According to WC, ordered LaCl₁.₅Br₁.₅ [P6̄] has a computed band-gap energy of 3.64 eV. According to WC, Heusler Co₂MnSi [Fm3̄m] has a computed band-gap energy of 0.00 eV. When it is measured, the band gap is 0 eV (full-Heusler, metallic, no gap). According to GW (G0W0 from LDA), gallium nitride (GaN) has a computed band-gap energy of 3.26 eV. Experimentally, it has a band gap of 3.4 eV (wurtzite, optical). At the DFT (PBE) level, α-silicon nitride (+2.4% biaxial strain in the (10-10) plane) shows a computed band-gap energy of 4.51 eV. Experiment gives unstrained Si3N4 (P31c) an optical gap of 5.6 eV (powder, diffuse reflectance edge). According to HSE06@PBE, wurtzite magnesium telluride [P6₃mc] has a computed band-gap energy of 3.28 eV. Experiment gives MgTe (P63mc) a band gap of 3.49 eV (β, wurtzite, direct). At the DFT (PBEsol) level, NiPdIn2 [C2/m] shows a computed band-gap energy of 0.00 eV. At the PBE0 level, calcium titanate (CaTiO₃) [Pm3̄m] (on the lattice of CaZrO3) shows a computed band-gap energy of 3.52 eV. In the lab, unstrained CaTiO3 (Pnma) shows a band gap of 3.5 eV (powder). At the r2SCAN+D3(BJ) level, Al2 C3 Zr5 [R3̄m] (-1.6% biaxial strain in the (11-20) plane) shows a computed band-gap energy of 0.00 eV. At the HSE06+D3(BJ) level, As4 Sn3 [P6₃/m] shows a computed band-gap energy of 0.00 eV. At the GLLB-SC level, germanium dioxide (GeO₂) [P4₁2₁2] (at 4 GPa) shows a computed band-gap energy of 6.16 eV. As measured, GeO2 (rutile, P42/mnm) at ambient pressure has a band gap of 4.68 eV (10 K, optical absorption). According to RPBE, niobium phosphide (NbP) [P6̄m2] has a computed band-gap energy of 0.00 eV. In experiments on NbP (non-centrosymmetric tetragonal, I41md), the band gap is 0 eV (metallic, no gap). At the PW91 level, cubic LaAlO3 [Pm-3m] (+1.6% biaxial strain in the (001) plane) shows a computed band-gap energy of 3.28 eV. Experiment gives unstrained LaAlO3 (phase not stated) a band gap of 5.8 eV. At the HSEsol level, Ca4 Mn2 O11 Sc2 [P4/mmm] (remark: not the ground state) shows a computed band-gap energy of 1.81 eV. At the PW91 level, Cr1 N2 Nb1 [P4/mmm] (+1.6% uniaxial strain along [001]) shows a computed band-gap energy of 0.00 eV. According to DFT (PBEsol), Co1 Pd1 Si2 [Pmm2] (on the lattice of CoNiSi2) has a computed band-gap energy of 0.00 eV. At the PBE0@PBE level, lanthanum yttrium oxide (LaYO₃) [P3m1] (at 5 GPa) shows a computed band-gap energy of 6.63 eV.